DFT results

When ordered Ba$_{0.5}$Sr$_{0.5}$TiO$_{3}$ (Pmm2, No. 25) (+2.4% uniaxial strain along [001]) is calculated with PET-MAD-S 1.6 (machine-learned potential), the E$_{strain}$ is 3.799 meV/atom and the stress along the uniaxial loading direction (positive for tension) is 3.886 GPa. In experiments on TiN (Fm-3m), the formation enthalpy is -80 kcal/mol (298 K). We ran PET-MAD-S 1.6 (machine-learned potential) on rock-salt TiN (Fm-3m) and found that its formation enthalpy is -1.99 eV atom⁻¹. When ordered Zr$_{0.25}$Ti$_{0.75}$N (Cmmm, No. 65) (-0.8% biaxial strain in the (001) plane) is calculated with DFT-r2SCAN, the longest Ti bond length in the first coordination shell is 2.168 Å and the perpendicular strain ε$_{⊥}$ along the (001) normal is 0.509 %. We ran HSEsol on ordered MoS$_{0.5}$SeTe$_{0.5}$ (P3m1, No. 156) (remark: doubtful: the step to a band edge, which was taken from another method's bands, may not hold here) and found that its calculated E$_{gap}$ is 0.00 eV. We ran DFT (LDA) on MoSb$_{2}$ (Pnnm, No. 58) (on the lattice of CrSb2) and found that its N(E) within ~0.2 eV of E$_{F}$ is 0.770 states/eV per atom. We ran HSE06@PBE on ordered Rb$_{0.5}$Li$_{0.5}$Se (P6$_{3}$/mmc, No. 194) and found that its calculated E$_{gap}$ is 1.80 eV. We ran DFT-r2SCAN on a sheet of GeBi2STe3 and found that its calculated minimum direct band gap is 0.684 eV. When O$_{8}$SiZr$_{3}$ (P$\bar{4}$3m, No. 215) (+3.6% uniaxial strain along [110]) is calculated with DFT-PBEsol, the atomic volume is 10.6 Å³ per atom. As measured, O2Si (phase not stated) has a band gap of 9.0 eV (300 K). We ran HSEsol on seifertite (O$_{2}$Si) (Pbcn, No. 60) and found that its calculated E$_{gap}$ is 7.66 eV. When Al$_{3}$Ni$_{3}$YZr$_{2}$ (Imm2, No. 44) (+1.2% biaxial strain in the (001) plane) is calculated with DFT-PBE, the atomic volume is 17.0 Å³ per atom. When BGaIn$_{2}$Sb$_{4}$ (Pm, No. 6) is calculated with PET-OMat-S (machine-learned potential), the atomic volume is 29.5 Å³ per atom. When SnTeTi (P3m1, No. 156) is calculated with DFT-PBEsol, the formation enthalpy is -0.34 eV atom⁻¹. When ordered PdGe$_{0.4}$Si$_{0.6}$ (C2/m, No. 12) is calculated with DFT (LDA) (remark: doubtful: it includes the strain energy of another functional's geometry), the formation enthalpy is -0.40 eV atom⁻¹. In the lab, Y (P63/mmc) shows a volume of 33.01 Å³/atom (diffraction). When hexagonal close-packed Y is calculated with DFT (LDA), the atomic volume is 29.9 Å³ per atom. When GeSc$_{2}$Se$_{2}$Te$_{2}$ (I$\bar{4}$m2, No. 119) is calculated with DFT-r2SCAN, the average electron effective mass is 0.38 m_e. We ran DFT (LDA) on KO$_{6}$Sn$_{2}$Y (Amm2, No. 38) and found that its calculated E$_{gap}$ is 1.41 eV. We ran TPSS on HfP$_{2}$S$_{6}$ (Fdd2, No. 43) (-0.5% biaxial strain in the (001) plane) (remark: doubtful) and found that its average electron effective mass is 1.87 m_e. When C$_{7}$GeSi$_{8}$ (Pm, No. 6) is calculated with DFT-PBEsol, the shortest center-to-vertex distance in the Ge coordination polyhedron is 2.189 Å and the longest Ge bond length in the first coordination shell is 2.239 Å. When Fe$_{3}$Mn (P2/m, No. 10) (+2.25% shear strain between [001] and [010]) is calculated with DFT-PBEsol, the mean NN distance is 2.388 Å, the shortest center-to-vertex distance in the Mn coordination polyhedron is 2.387 Å and the longest Mn bond length in the first coordination shell is 2.434 Å. When KS$_{2}$Y (R$\bar{3}$m, No. 166) is calculated with DFT-PBE, the bulk modulus is 43 GPa. We ran PET-OMat-S (machine-learned potential) on AlN$_{3}$Zr$_{4}$ (P6$_{3}$/mmc, No. 194) and found that its lowest optical-branch frequency at the BZ center (negative for an imaginary mode) is 46.65 cm⁻¹. When Al$_{2}$BiLaO$_{6}$ (P4$_{2}$/mcm, No. 132) is calculated with revTPSS (remark: doubtful: it includes the strain energy of another functional's geometry), the formation enthalpy is -2.78 eV atom⁻¹. We ran PET-OMat-S (machine-learned potential) on NbW (R$\bar{3}$m, No. 166) and found that its energy relative to the Cmmm ordering is 3.189 meV/atom. When B$_{2}$Nb$_{2}$O$_{7}$S (Cm, No. 8) (-1% biaxial strain in the (010) plane) is calculated with DFT-PBEsol, the longest S bond length in the first coordination shell is 1.875 Å and the perpendicular strain ε$_{⊥}$ along the (010) normal is 0.389 %.